Simulation summary

With PBEsol, we obtain for KGa₂Al₂ [#139] a resistivity of a square wire of width 8 nm at room temperature of 26.1 μΩ-cm.
With r2SCAN, we obtain for MgZn(SeO3)2 [P21/c] a net spin moment of 0.00 Bohr magnetons per atom.
With r2SCAN, we obtain for LiAlBr₄ (lithium aluminum tetrabromide) [#63] an ion-clamped dielectric constant of 3.00, a minimum optical vibrational frequency of 33 cm⁻¹, a highest optical phonon frequency for q → 0 including the nonanalytic term of 448 cm⁻¹ and a total width of the hyperbolic bands of 224 cm⁻¹.
With r²SCAN+rVV10, we obtain for NaGaI₄ [#7] a net spin moment of 0.00 Bohr magnetons per atom.
With r2SCAN, we obtain for Ba₃(AsO₄)₂ (tribarium diarsenate) [#166] a theoretical minimum direct energy gap of 5.39 eV.
Calculations on InS (indium(II) sulfide) [#12] with rev-vdW-DF2 yield a volume of 25.3 A^3/atom. In the lab, InS (Pnnm) shows a volume of 23.29 Å³/atom (diffraction).
Calculations on HfSe2I2 [C2/m] with r²SCAN+rVV10 yield a formation energy from the elements of -0.96 eV per atom.
Calculations on RbTiIO₆ [#149] with r2SCAN yield a ρ_calc of 4.03 g/cm³, an energy relative to the most stable decomposition products of 22 meV atom⁻¹ and a cohesion energy of 4.29 eV per atom.
With r²SCAN+rVV10, we obtain for LiBeBr₃ [#15] a formation energy from the elements of -1.35 eV per atom.
With DD-RSH-CAM with spin-orbit coupling, we obtain for RbGeBrCl₂ [#33] a theoretical energy band gap of 5.15 eV.
Calculations on LiAlSiS₄ [#16] with r²SCANh yield a net spin moment of 0.00 Bohr magnetons per atom.
With r2SCAN, we obtain for KPt₇(CN)₁₅ [#5] a cohesion energy of 5.81 eV per atom.
With r²SCAN with spin-orbit coupling, we obtain for LiHg(BF4)F2 [P1] a spin splitting at the top of the valence band with the r2SCAN meta-GGA of 8 meV, a r2SCAN Rashba coefficient α_R at the valence band maximum of 0.05 eV Å, a r²SCAN spin-splitting energy ΔE at the CBM of 0.000 meV, a CBM Rashba splitting parameter calculated with r²SCAN of 0.01 eV Å and a valley splitting energy at the top of the valence band with the r2SCAN meta-GGA of 0.000 meV.
Calculations on AgGaSnSe₄ [#82] with r²SCAN+rVV10 yield a minimum optical phonon frequency at q = 0 of 46 cm⁻¹ and a highest optical phonon frequency for q → 0 including the nonanalytic term of 261 cm⁻¹.
Calculations on CdSiSe3 [I-42d] with r²SCAN with independent particles and HSE06's gap, at 589 nm yield a Δn at 589 nm (for hν < direct E_g) of 0.060 and a refractive index at 589 nm (for photon energies below the direct gap) of 2.61.
With r²SCAN+rVV10, we obtain for TlCu₂S₂ [#139] a ratio of the two largest principal plasma energies (smaller/larger) of 1.
Calculations on (NO₂)H₃F₄ [#8] with rev-vdW-DF2 yield a formation energy from the elements of -1.16 eV per atom.
With r²SCAN+rVV10, we obtain for cubic europous chloride a max. atomic moment of 6.90 Bohr magnetons, a μ_0M of 1.00 T and an energy of the lowest non-ferromagnetic order relative to the ferromagnetic state of 2 meV per magnetic atom.
Calculations on LiIr [P63/mmc] with r2SCAN yield a ρ_calc of 12.47 g/cm³, an energy relative to the most stable decomposition products of 26 meV atom⁻¹, a cohesion energy of 4.61 eV per atom and a density of states at the Fermi level of 0.54 per eV per atom.
Calculations on goethite (FeO(OH)) [Pnma] with r²SCAN+U yield a volume of 8.7 A^3/atom. In the lab, FeO(OH) (Pnma) shows a volume of 8.63 Å³/atom (273 K, diffraction).
With PBEsol, at 300 K with vibrations, we obtain for Nb₅GaSb₂ [#140] a vibrationally corrected PBEsol equilibrium volume at room temperature of 17.99 A^3/atom.
With r2SCAN, we obtain for CaNb2O4 [Pbcm] a ρ_calc of 5.48 g/cm³, an energy relative to the most stable decomposition products of -81 meV atom⁻¹ and a cohesion energy of 6.69 eV per atom.
Calculations on RbNF₆ [#148] with r²SCAN+rVV10 yield a theoretical energy band gap of 2.67 eV.
Calculations on CaCdPI [#186] with r2SCAN yield a theoretical minimum direct energy gap of 1.94 eV.